First-principles data

SevenNet-0 (machine-learned potential) run on rhombohedral SnAl2GeO6 (R3) finished: V/N = 10.5 Å^3/atom
DFT-PBE run on cubic ScIn3N4 (P-43m) finished: V/N = 15.7 Å^3/atom
DFT-PBEsol run on PtPd2NiSi2Ge2 (Pm) finished: V/N = 14.6 Å^3/atom
PET-OMAD-S (machine-learned potential) run on rhombohedral Ta2NbN3 (R32) finished: V/N = 10.6 Å^3/atom
DFT (LDA) run on WC-type tantalum carbide finished: V/N = 11.1 Å^3/atom; vs expt.: TaC (Fm-3m): volume = 11.04 Å³/atom (diffraction)
DFT-PBEsol run on triclinic Li3AgC2O6 (P1) finished: V/N = 10.7 Å^3/atom
DFT-PBEsol run on orthorhombic TiTaSi4 (F222) finished: V/N = 14.1 Å^3/atom
DFT-PBE run on orthorhombic TaNbWC3 (Imm2) finished: V/N = 10.9 Å^3/atom
DFT-r2SCAN run on rhombohedral GeSb2Te4 (GST124) (R-3m) finished: V/N = 29.9 Å^3/atom
DFT-PBEsol run on TiNb2CN2 (Imm2) finished: V/N = 10.3 Å^3/atom
rev-vdW-DF2 run on monoclinic BiSb3S6 (Cm) finished: V/N = 24.7 Å^3/atom
DFT-PBE run on rhombohedral Rh2S3 (rhodium(III) sulfide) (R-3c) finished: V/N = 16.5 Å^3/atom; vs expt.: Rh2S3 (Pbcn): volume = 15.54 Å³/atom (diffraction)
DFT-PBE run on tetragonal RbNaH2 (P4/mmm) finished: V/N = 21.6 Å^3/atom
MACE-MPA-0+D3(BJ) (machine-learned potential) run on trigonal K2Sn2AsSb (P3m1) finished: V/N = 31.8 Å^3/atom
DFT-PBE run on YRe2SiB (Cmcm) finished: V/N = 16.1 Å^3/atom
DFT-PBEsol run on AlIn2NP2 (Pm) finished: V/N = 19.6 Å^3/atom
DFT-PBEsol run on trigonal Cu2BrI (P3m1) finished: V/N = 24.0 Å^3/atom
DFT-PBEsol run on tetragonal ZrSiSe (zirconium silicon selenide) (P4/nmm) finished: V/N = 18.1 Å^3/atom; vs expt.: volume = 18.30 Å³/atom (diffraction)
DFT-PBEsol run on cubic Cu3TaSe4 (copper tantalum selenide) (P-43m) finished: V/N = 21.8 Å^3/atom
SevenNet-l3i5 (machine-learned potential) run on orthorhombic ZrS2 (zirconium disulfide) (Pnma) finished: V/N = 18.2 Å^3/atom
WC run on monoclinic Al6As4SbP (Cm) finished: V/N = 23.8 Å^3/atom
DFT-PBE run on cubic In4AsP3 (P-43m) finished: V/N = 27.2 Å^3/atom
MACE-MPA-0 (machine-learned potential) run on ringwoodite (magnesium orthosilicate) finished: V/N = 9.8 Å^3/atom; vs expt.: volume = 9.36 Å³/atom (diffraction)
DFT-PBE run on Sc2AlGaN4 (Cm) finished: V/N = 10.4 Å^3/atom